First-principles data

Al3PAsSb in C222, on the lattice of Ga3PAsSb | r2SCAN | mean NN distance 2.456 Å | mean bond length between the Al site and its 4 nearest neighbours 2.493 Å
NaIn2I3 in Immm | PBE0+SOC | calculated bandgap 2.66 eV
Er2SbSe in R-3m | WC | net spin moment 1.24 μ_B/atom
MgCd3S4 in I-42m | LDA (remark: doubtful: it includes the strain energy of another functional's geometry) | E_form -0.88 eV atom⁻¹
SrZrSO6 in P312, +1.2% shear strain between [11-20] and [0001] | PET-OMat-S (machine-learned potential) | E_strain 0.203 meV per atom | stress in shear 0.431 GPa
CdI2-type zirconium ditelluride, +1.5% uniaxial strain along [1-100] | r2SCAN+D3(BJ) | min. optical phonon freq. at Γ (imag. as negative) 104.2 1/cm
NbMo2Pt in P4/mmm | PBEsol | electronic DOS in a window of about ±0.2 eV centered on the Fermi energy 1.005 states/eV per atom | mean magnitude of the group velocity on the Fermi surface 5.189 10⁵ m/s | GH 76.17 GPa | Young's modulus (Voigt–Reuss–Hill average) 208.2 GPa | C11 315.9 GPa | C12 259.5 GPa
SrCa3S4 in P4/mmm | DD-r2SCANH | calculated lowest direct bandgap 4.184 eV
Ta2Ag in P4/nmm | WC | electronic DOS in a window of about ±0.2 eV centered on the Fermi energy 0.650 states/eV per atom
BaTa2S6 in P-31m | LDA | E_form -1.30 eV atom⁻¹
Ta4BN in I-4m2 | r2SCAN | E_form -0.58 eV atom⁻¹
CaIr2SiP in I4mm | HSE06 | mean atomic volume 16.0 Å^3/atom
Pt4Cu3 in R3 | PBEsol | C33 348.4 GPa | C44 62.49 GPa | Hill-averaged Poisson ratio 0.367 | aggregate compressional wave velocity VP 4.384 km s⁻¹ | transverse elastic wave velocity in the polycrystal 2.011 km s⁻¹ | Debye temperature derived from elastic moduli 282.5 K
SnZnSeTe in Pm | r2SCAN (remark: doubtful: the gap is so narrow that the bands may be inverted) | hole eff. mass (directional harmonic avg.) 0.131 m_e
Hf4AuSiC2 in P-6m2 | PET-MAD-S 1.6 (machine-learned potential) | GH 72.85 GPa | Young's modulus (Voigt–Reuss–Hill average) 188.7 GPa | C11 258.3 GPa | C12 90.23 GPa | C13 119.5 GPa | C33 207.6 GPa
trigonal barium disilicide, at 1 GPa | HSE03 | mean atomic volume 24.9 Å^3/atom; vs observed: BaSi2 (P-3m1) at ambient pressure: volume 25.20 Å³/atom (diffraction)